Measurements on unstrained NaF (Fm-3m) find a band gap of 11.5 eV (approximate). rock-salt NaF (Fm-3m) (+2% uniaxial strain along [111], other dimensions held) was studied in PBEsol, where its calculated lowest direct bandgap equals 5.998 eV.
In the lab, Al0.5In0.5N (alloy, wurtzite, P63mc) shows an optical gap of 2.56 eV (film, sputtered on sapphire, degenerate n-type 10^20-10^21 cm-3, Burstein-Moss shifted). Within r²SCAN+rVV10, rhombohedral InAlN2 (R3m) is found to have a calculated lowest direct bandgap of 1.202 eV.
As measured, unstrained Si (diamond structure, Fd-3m) has a smallest direct gap of 3.35 eV (at Gamma point). Within GW (G₀W₀@PBE), hexagonal diamond Si (P63/mmc) (+3% biaxial strain in the (0001) plane, other dimensions held) is found to have a calculated lowest direct bandgap of 1.156 eV.
Nowotny–Juza LiMgAs was studied in GW (G₀W₀@PBE), where its calculated lowest direct bandgap equals 2.670 eV.
When BeTe (F-43m) is measured, the smallest direct gap is 4.1 eV (298 K). zinc-blende beryllium telluride was studied in HSE06, where its calculated lowest direct bandgap equals 4.487 eV.
Experiment gives BN (hexagonal (layered), P63/mmc) a smallest direct gap of 6.42 eV (film, 300 K, photocurrent excitation spectroscopy). w-BN (P63mc) (-1.2% biaxial strain in the (10-10) plane) was studied in GW (G₀W₀@PBE), where its calculated lowest direct bandgap equals 10.29 eV.
Within GW (G₀W₀@LDA), trigonal SrMg2Sb2 (P-3m1) is found to have a calculated lowest direct bandgap of 2.121 eV.
Within PBE0@PBE, tetragonal Cd2SSe (P-4m2) is found to have a calculated lowest direct bandgap of 2.356 eV.